First-principles data

monoclinic Cu2ZnIn2S5 (Cm) by DD-RSH-CAM with spin-orbit coupling => computed band gap 1.66 eV
tetragonal Li2BaSnTe4 (I-42m) by HSE => computed band gap 1.22 eV
orthorhombic K2Zn3SiAs4 (C222) by HSE => computed band gap 1.02 eV
CaZn8Fe3(PO4)8 (P-1) by r2SCAN+U => computed band gap 3.07 eV
rhombohedral Na3GdI3Br3 (R3) by HSE => computed band gap 4.28 eV
Sc2Se2S (C2/m) by HSE => computed band gap 1.45 eV
monoclinic Li9Sc26Ru18 (Cm) by MS2 => computed band gap 0.00 eV
rhombohedral Mg8Sc15AlO32 (R-3m) by r2SCAN0 => computed band gap 6.97 eV
tetragonal LiSbS (P4/nmm) by HSE06+D3 => computed band gap 0.00 eV
Ca3V4O13 (C2/c) by HSE => computed band gap 4.64 eV
hexagonal zinc telluride (P63mc) by HSE => computed band gap 2.33 eV; vs lab value: ZnTe (P63mc): band gap 2.3 eV (nanostructure, micro-photoluminescence of single nanowires at room temperature)
triclinic Be35CoSe36 (P1) by r²SCAN => computed band gap 1.68 eV
CaZrP2 (I41/amd) by HSE => computed band gap 0.00 eV
ZnAlAsSe (R3m) by an optimally tuned hybrid with spin-orbit coupling => computed band gap 2.71 eV
monoclinic La7YCu16O32 (C2) by HSE => computed band gap 2.09 eV
triclinic Mg7CrO2(O2)7 (P1) by r²SCAN => computed band gap 1.96 eV
monoclinic InSbTe3 (P21/m) by r2SCANh => computed band gap 0.19 eV
monoclinic Nd2O2(O2) (C2/m) by HSE (remark: 4f levels left out) => computed band gap 5.27 eV
hexagonal La3AgSiS7 (P63) by an optimally tuned hybrid with spin-orbit coupling => computed band gap 3.15 eV
triclinic Bi15InNb16O64 (P1) by HSE => computed band gap 3.79 eV
Ca2Ge3O8 (R-3m) by HSE => computed band gap 4.58 eV
Ag2AlBSe4 (I-4) by HSE => computed band gap 2.35 eV
monoclinic Ga12Si36C36PN11 (Cm) by r²SCAN => computed band gap 2.89 eV
triclinic Hg8Zn3VSe12 (P1) by HSE => computed band gap 0.00 eV
hexagonal gadolinium indate by r²SCAN => computed band gap 2.43 eV
orthorhombic BWO (Pca21) by HSE => computed band gap 3.37 eV
chalcopyrite MgSnAs2 by DD-r2SCANH with spin-orbit coupling => computed band gap 1.40 eV
CaMg7Hg8Cd16Se32 (P-42m) by HSEsol => computed band gap 1.54 eV
tetragonal NaInTe2 (I-42d) by HSE => computed band gap 2.10 eV
tetragonal Ga2SeO6 (P42/mnm) by r2SCAN+rVV10 => computed band gap 1.13 eV
monoclinic ZrNi3Si2 (C2/m) by r²SCAN => computed band gap 0.00 eV
tetragonal S12A7 (Sr12Al14O33) (I-4) by HSE => computed band gap 2.84 eV